Simulation summary

Compound  Symmetry  Case  Method  Remark  Result  measured
Ge2Ni2Y  I4/mmm, No. 139  -  MACE-MPA-0 (machine-learned potential)  -  formation energy -0.7 eV/atom  -
MgZnSi2O6  R3  -  SevenNet-0 (machine-learned potential)  -  elastic constant C44 54.44 GPa; highest zone-centre vibration of the computed cell 771.2 cm⁻¹; Poisson's ratio (Hill average) 0.289; longitudinal speed of sound in a polycrystal 8.221 km/s; transverse speed of sound in a polycrystal 4.478 km/s; elastic Debye temperature 709.9 K  -
BN  F-43m  -  r2SCAN  doubtful: it includes the strain energy of another functional's geometry  formation energy -1.4 eV/atom  formation enthalpy = -266.8 kJ/mol (cubic (c-BN), 298 K, fluorine combustion calorimetry)
NbS4W  P-6m2, No. 187  antimony substituting for niobium, 1 in every 4 substituted  PBE+D3(BJ)  -  density of states within about 0.4 eV of the Fermi level 0.246 states/eV per atom  -
NaBiTi2O6  R3  neutral Na-on-Ti antisite (6-fold site), 30-atom cell  PBE  doubtful  theoretical widest gap near the Fermi level 1.156 eV  undoped NaBiTi2O6 (alloy, R3c): band gap = 3.26 eV (diffuse reflectance)
MoNbSe8W2  Pmm2, No. 25  neutral native molybdenum interstitial, supercell size: 24 atoms  GFN1-xTB (tight binding)  -  density of states within about 0.4 eV of the Fermi level 0.418 states/eV per atom  -
γ-CMo  -  (11-20) slab, 5.8-Å-thick slab  PBEsol  -  surface energy 3.7 J/m2  -
MoVSeTe3  P3m1  Br substituting for Te (site 1 of 3), 1 in 12  LDA  doubtful: the average over energy may be far from the value at the Fermi level itself, and can even change the other way  density of states within about 0.4 eV of the Fermi level 0.493 states/eV per atom  -
Ga2SeS  P63mc  sheet, 2 layers  LDA  -  theoretical band gap 1.6 eV  -
Cl4PbSr  R-3m, No. 166  -  PBE  -  lattice constant a 4.992 Å; lattice constant c 24.37 Å; density 4.135 g/cm³; mean distance to the nearest neighbour 3.048 Å; shortest distance between two atoms 3.043 Å  -
Al6MoTi  C2/m, No. 12  neutral vacant aluminum site (next to 8 Al, 2 Mo and 2 Ti), 24-atom host supercell, chemical potentials taken from the elemental phases  r2SCAN  -  formation energy 1.9 eV  -
CN2Nb2Ta  Immm, No. 71  (001) slab, 4.7-Å-thick slab  PBE  -  mean distance to the nearest neighbour 2.145 Å; distance between the film's outermost nuclei 3.032 Å; shortest distance between two atoms 2.107 Å  -
Cu2ErY  Fm-3m, No. 225  (110) slab, 4.8-Å-thick slab  PBE  -  theoretical band gap 0.0 eV  -
GeN2OTi  P2_1, No. 4  -  mBJ  doubtful  electron effective mass 3.32 m_e  -
BrPZn2  R3m, No. 160  -  PBE+D3(BJ)  -  lowest optical phonon at the zone centre (negative if imaginary) 48.99 cm⁻¹  -
GeSSe  P3m1, No. 156  2D form, 3 monolayers  PBE+D3(BJ)  -  mean distance to the nearest neighbour 2.478 Å; height between the outermost atoms 14.70 Å; mean spacing of the layers 5.888 Å  -
In2SSe  P-3m1, No. 164  -  PBE+D3(BJ)  -  elastic constant C13 13.95 GPa; elastic constant C33 40.21 GPa; elastic constant C44 9.89 GPa; Poisson's ratio (Hill average) 0.276  -
Na3Bi  Fm-3m  (110) surface, 5.4 Å film  PBEsol  -  ionization potential 3.0 eV  -
N6P2SnTi  Imm2, No. 44  -  r2SCAN  -  bulk modulus 178 GPa  -
orthorhombic B2Ru  -  neutral hydrogen interstitial, supercell size: 24 atoms  r2SCAN  -  density of states within about 0.4 eV of the Fermi level 0.267 states/eV per atom  -
O8Te2Zr  P-3m1, No. 164  -  PBE+D3(BJ)  -  mean electronic relative permittivity 3.664; long-wavelength refractive index (mean over directions) 1.914; birefringence (extraordinary less ordinary index) -0.100  -
AlAs3GaIn  P3m1, No. 156  (11-20) slab, 8.3-Å-thick slab  PBE  -  surface energy 0.5 J/m2  -
LuF3  P-3m1  -  PBE  -  volume 14 Å³/atom  -
Se10Sn3Zr2  C2/m, No. 12  -  r2SCAN+D3(BJ)  -  lattice constant a 14.25 Å; lattice constant b 3.803 Å; lattice constant c 14.56 Å; density 5.607 g/cm³; mean distance to the nearest neighbour 2.691 Å; β of the conventional cell 93.97 °  -